DFT results

| compound | space group | case | measured | functional | result |
|---|---|---|---|---|---|
| HfTiSe2Te2 | P3m1 | on the lattice of HfZrSe2Te2 | - | HSE06 | computed Eg (direct) 0.400 eV |
| ordered Cd₀.₇₅Zn₀.₂₅S₀.₇₅Te₀.₂₅ | No. 160 | - | - | GGA-PBEsol | computed Eg (direct) 0.726 eV |
| zincblende BeO | - | - | BeO (wurtzite, P63mc): band gap 10.6 eV | GW (G0W0 from HSE06) | computed Eg (direct) 10.99 eV |
| Mg2ZnO3 | I4/mmm | +1.2% uniaxial strain along [110] | - | HLE17 | computed Eg (direct) 4.128 eV |
| Li₂MgSnTe₄ | No. 82 | - | - | HSE06 | computed Eg (direct) 2.211 eV |
| GeO2 | I41/amd | - | GeO2 (rutile, P42/mnm): optical gap 5.35 eV (direct-allowed transition) | HISS | computed Eg (direct) 6.831 eV |
| TeZn | No. 181 | -2.4% strain along [11̄00], no Poisson relaxation | unstrained TeZn (cubic, F-43m): band gap 2.25 eV (300 K) | GW (G0W0 from r2SCAN) | computed Eg (direct) 1.643 eV |
| BaPbSe₂ | No. 194 | with the lattice vectors of BaCaSe₂ | - | HSE06 | computed Eg (direct) 1.895 eV |
| AuCl₂INaRb₃ | No. 6 | - | - | HSE06 | computed Eg (direct) 3.862 eV |
| CN₄Ti₂ | No. 164 | with the lattice vectors of Hf₂CN₄ | - | optB88-vdW | computed Eg (direct) 1.331 eV |
| AsGaO₂S | No. 99 | - | - | DD-PBE0 | computed Eg (direct) 2.656 eV |
| GaB2As3 | Imm2 | - | - | DSH | computed Eg (direct) 1.467 eV |
| CsO₄Rb₂Tc | No. 82 | - | - | HSE06 | computed Eg (direct) 2.533 eV |
| CaMgTe₂ | No. 166 | -1.2% isotropic strain within the (0001) plane | - | HSE06 | computed Eg (direct) 3.210 eV |
| Al₂N₄SnZn | No. 121 | - | - | HSE06 | computed Eg (direct) 2.921 eV; hole conductivity effective mass (directional harmonic mean) 0.508 m_0; G_VRH 97.14 GPa; E_VRH 247.5 GPa; stiffness matrix element C11 253.4 GPa; stiffness matrix element C12 145.4 GPa |
| AlCdGaSe₃Te | No. 1 | with the lattice vectors of CdInAlSe₃Te | - | HSE06 | computed Eg (direct) 2.352 eV |
| CuCdInS3 | Cm | - | - | r²SCAN | computed Eg (direct) 0.254 eV |
| AlPSiS | P3m1 | - | - | r2SCAN0 | computed Eg (direct) 3.702 eV |
| InKS | No. 11 | +1% isotropic strain within the (001) plane | - | HISS+SOC | computed Eg (direct) 2.031 eV |
| Pb₂SSb₂Te₄ | No. 160 | - | - | PBE0 | computed Eg (direct) 0.853 eV |
| LiInO2 | R3m | - | - | HSE06 | computed Eg (direct) 3.703 eV |
| Mg₄O₇Zn₃ | No. 139 | - | - | OFR2 | computed Eg (direct) 2.952 eV |
| MgZn2O3 | P3m1 | +4.5% biaxial strain in the (0001) plane, other dimensions held | MgZn2O3 (alloy, P63mc): band gap 3.99 eV (film, optical transmission) | HSE06 | computed Eg (direct) 2.746 eV |
| Al₂BP₃ | No. 156 | at a pressure of 6 GPa | - | r²SCAN | computed Eg (direct) 1.737 eV |